DFT results

r2SCAN predicts that Cs3O4F (I4/mmm, #139) (pressurized to 2 GPa) has a lattice constant a of 4.223 Å, a lattice constant c of 20.13 Å, a density of 4.456 g/cm³, a mean distance to the nearest neighbour of 2.092 Å, a shortest distance from O to its first shell of neighbours of 1.337 Å and a longest distance from O to its first shell of neighbours of 1.337 Å.
rVV10 predicts that C22H4F8O2 (P-1, #2) (pressurized to 4 GPa) has a volume of 9.1 Å³ per atom. Experimentally, C22H4F8O2 (P-1) at ambient pressure has a volume of 11.08 Å³/atom (296 K, diffraction).
M06-SX predicts that CrCo2PtN (P4/mmm, #123) has a net magnetic moment of 1.33 μB per atom.
HSE06+D3 predicts that SrBi2O4 (C2/m) (-1% biaxial strain in the (100) plane) has a longest distance from Bi to its first shell of neighbours of 2.251 Å and a strain normal to the (100) plane of 0.197 %.
r2SCAN predicts that HfCoNiSi2 (Cccm, #66) has a formation energy of -0.74 eV per atom.
PET-OMAD-S (machine-learned potential) predicts that Y6As2Sb3Bi (C2/m, #12) (biaxial ε∥ = -1%, (001) plane) has a volume of 26.9 Å³ per atom.
PET-OMat-S (machine-learned potential) gives Mg2Sc6O (Fm-3m, #225) (biaxial ε∥ = -4.5%, (110) plane) an energy relative to the unstrained cell of 35.24 meV/atom and a mean in-plane stress, positive in tension of -6.070 GPa.
HSE06 gives Ni9GeSb2 (P4/mmm) (-2% uniaxial strain along [001]) a density of states within about 0.4 eV of the Fermi level of 0.421 states/eV per atom, an energy relative to the unstrained cell of 2.587 meV/atom and a uniaxial stress, positive in tension of -3.241 GPa.
PET-OMAD-S (machine-learned potential) predicts that AlIn3Ga4N6Sb2 (Pm) has a formation energy of -0.16 eV per atom.
PBEsol+DMFT gives Ni5Cu2 (Immm) a largest lasting moment of a d shell in the paramagnet of 0.320 μB, a largest instantaneous moment of a d shell of 1.025 μB and a mass enhancement of the quasiparticles of 2.247.
r2SCAN predicts that CrPt5 (P4/mmm, #123) has a net magnetic moment of 0.39 μB per atom.
HSE06 predicts that Mn2Al (I4/mmm, #139) ((110) plane strained biaxially by +1%, remaining dimensions unchanged) has a density of states within about 0.2 eV of the Fermi level of 0.790 states/eV per atom, a mean Fermi velocity of 3.165 10⁵ m/s, an energy relative to the unstrained cell of 3.257 meV/atom and a mean in-plane stress, positive in tension of 4.753 GPa.